Simulation summary

- Mg2Ta2O7 (C2/m), uniaxial [100] strain of -0.5%: mBJ median energy of the optical transitions 10.40 eV
- Sr2Pd4As3Sb (P-4m2): HSE12s density of states within about 0.2 eV of the Fermi level 0.414 states/eV per atom
- In2GaSe2S (P3m1), at 1.5 GPa: r2SCAN+D3(BJ) theoretical band gap 1.0 eV
- CoNi2Sn8 (P-1): MACE-MPA-0 (machine-learned potential) lowest optical phonon at the zone centre (negative if imaginary) 39.76 cm⁻¹
- Li3SbO4 (lithium orthoantimonate) (P-43n): vdW-DF-cx theoretical smallest direct gap 2.442 eV
- BiOCl, sheet: DFT (PBEsol) ionization potential 7.3 eV
- Sc2PtGa (P4/mmm): DFT (PBEsol) volume 18 Å³ per atom
- TiRh7 (Fm-3m), (110) biaxial strain, ε_∥ = +2%, ε_⊥ = 0: WC (remark: doubtful: the k-mesh, or the interpolation on it, may be too coarse) density of states within about 0.2 eV of the Fermi level 0.966 states/eV per atom
- Zr2MnIr2RhAl2 (P-4m2): DFT-LDA theoretical band gap 0.0 eV
- Al8C2S7O (Cm), (010) biaxial strain, ε_∥ = +1.5%, ε_⊥ = 0: DFT (r2SCAN) theoretical smallest direct gap 2.536 eV
- TiMo4Cu (F-43m): DFT (r2SCAN) lowest optical phonon at the zone centre (negative if imaginary) 101.0 cm⁻¹
- MnCo7 (Fm-3m), biaxial ε_∥ = +1%, (110) plane: SevenNet-l3i5 (machine-learned potential) energy relative to the unstrained cell 2.148 meV/atom, mean in-plane stress, positive in tension 3.191 GPa
- Ba2PdAu3Ga4 (P-4m2): hybrid DFT (HSE06) (remark: without LO-TO splitting) top optical phonon 180 cm⁻¹
- Mg4IrNiIn2 (P-6m2): MACE-MPA-0 (machine-learned potential) shear modulus (Hill average) 27.69 GPa, Young's modulus (Hill average) 73.09 GPa, elastic constant C11 118.6 GPa, elastic constant C12 80.97 GPa, elastic constant C13 24.91 GPa, elastic constant C33 118.7 GPa
- ζ-niobium(V) oxide: PET-OMAD-S (machine-learned potential) volume 12 Å³ per atom [experimental value: volume 11.91 Å³/atom (diffraction)]
- ZrGe2 (zirconium digermanide) (P6/mmm): DFT-LDA (remark: doubtful: it includes the strain energy of another functional's geometry) energy relative to the P6222 structure 429.9 meV/atom
- CsCdCoH6 (P312), under an applied pressure of 6 GPa: hybrid DFT (HSE06) theoretical smallest direct gap 4.227 eV, hole mass (harmonic mean over directions) 0.673 m_e
- SnPbCd2Br4I4 (P-1), biaxial ε_∥ = +1.5%, (100) plane: r2SCAN+rVV10 hole mass (harmonic mean over directions) 1.197 m_e, energy relative to the unstrained cell 1.502 meV/atom, mean in-plane stress, positive in tension 0.444 GPa
- Ti3V2N4 (C2/m), under an applied pressure of 12 GPa: SOGGA volume 9 Å³ per atom
- Hf3TaAl2C2 (P-3m1), ordering with P-3m1 symmetry, 0% of pairs unlike: PET-OMAD-S (machine-learned potential) volume 16 Å³ per atom
- Cd5Hg2Se7 (R3m): DFT-LDA (remark: doubtful: it includes the strain energy of another functional's geometry) energy of formation -0.4 eV per atom
- SnGe3C2 (P3m1): PET-OMat-S (machine-learned potential) lowest optical phonon at the zone centre (negative if imaginary) 76.17 cm⁻¹
- Li2Si3O7 (lithium trisilicate) (Pbcm), uniaxial [100] strain of -0.8%: r2SCAN+rVV10 (remark: doubtful) hole mass (harmonic mean over directions) 4.900 m_e
- TaNbC2 (P-6m2), under an applied pressure of 5 GPa: DFT (r2SCAN) (remark: without LO-TO splitting) top optical phonon 750 cm⁻¹
- BiSbTe (P4/nmm): PET-OMat-S (machine-learned potential) energy of formation 0.0 eV per atom
- CoNi4Ru2Si4 (P3m1): PET-OMat-S (machine-learned potential) bulk modulus 206 GPa
- Ni2PdAl (P4/mmm), constrained to the PdPt2Al lattice: DFT (PBEsol) mean distance to the nearest neighbour 2.724 Å, mean distance from the Ni site to its 12 nearest neighbours 2.732 Å
- C12H16CdN2S8 (C2/m): DFT-LDA mean electron mass 1.54 electron masses
- CaVI4 (P2/m): DFT-LDA net moment 0.5 μB per atom
- CaWO4 (I41/a), +3% biaxial strain in the (100) plane, other dimensions held: DFT (r2SCAN) mean distance to the nearest neighbour 1.917 Å, shortest distance from O to its first shell of neighbours 1.800 Å, longest distance from O to its first shell of neighbours 1.805 Å
- Ca2Ir3Sn (R-3m): MACE-MPA-0 (machine-learned potential) elastic constant C44 43.86 GPa, Poisson's ratio (Hill average) 0.340, longitudinal speed of sound in a polycrystal 4.174 km/s, transverse speed of sound in a polycrystal 2.055 km/s, elastic Debye temperature 255.8 K
- L12 Pd3Sn (Pm-3m): TM volume 16 Å³ per atom [experimental value: volume 15.71 Å³/atom (diffraction)]